First-principles data

According to PBEsol, a (11-20) slab of hcp Pt (P63/mmc) (9.7 Å film) has a vacuum work function of 5.36 eV. When Pt (Fm-3m) is measured, the work function is 5.36 eV (average over surfaces).
According to PBEsol, a (110)-oriented film of InN (about 8 Å thick, with Ti for the outermost In) has a vacuum work function of 3.45 eV.
According to vdW-DF, a (100) slab of Co2Pd (Immm) (6.5 Å film) has a vacuum work function of 4.14 eV.
According to r2SCAN+rVV10, a (001) slab of Fe4Co (I4/mmm) (7.1 Å film) has a vacuum work function of 3.84 eV.
At the LDA level, a (111) film of IrSi2 (about 10 Å thick, with Al for the outermost Si) (remark: doubtful) shows a vacuum work function of 4.27 eV.
At the revPBE level, a sheet of ZrSnS2TeSe (remark: doubtful) shows a vacuum work function of 5.27 eV.
At the PBE+D3(BJ) level, a sheet of MoReS2Te2 (Cm) (2 layers) (remark: doubtful) shows a vacuum work function of 3.72 eV.
At the PBE+D3(BJ) level, a free-standing 2D crystal of 2H-WSSe (4 layers) (remark: doubtful) shows a vacuum work function of 3.28 eV.
According to PBE, a (111) slab of fluorite-type CoSi2 (Fm-3m) (18.6 Å film) has a vacuum work function of 5.09 eV. In the lab, CoSi2 (Fm-3m) shows a work function of 4.77 eV (photoemission in ultrahigh vacuum).
According to PBEsol, a (0001)-oriented film of Fe (about 10 Å thick) (remark: doubtful) has a vacuum work function of 5.31 eV.
At the PBEsol level, a (100) slab of MoGeSi (Pnma) (12.4 Å film) shows a vacuum work function of 4.98 eV.
At the r2SCAN+rVV10 level, a (010) slab of NbWMo2 (Cmm2) (6.8 Å film) shows a vacuum work function of 4.85 eV.